First-principles data

formula	symmetry	system	theory	result	observed
CdZn3Se4	P-4m2	+1.5% biaxial strain in the (110) plane	HSE06 hybrid DFT	theoretical band-gap energy 1.89 eV	CdZn3Se4 (alloy, F-43m): band gap 2.46 eV (film, 15 K, photoluminescence)
Ag2 Ca1 Mg2	I4/mmm	-	DFT (PBEsol)	elastic constant C33 83.76 GPa; elastic constant C44 19.15 GPa; ν (Hill average) 0.376	-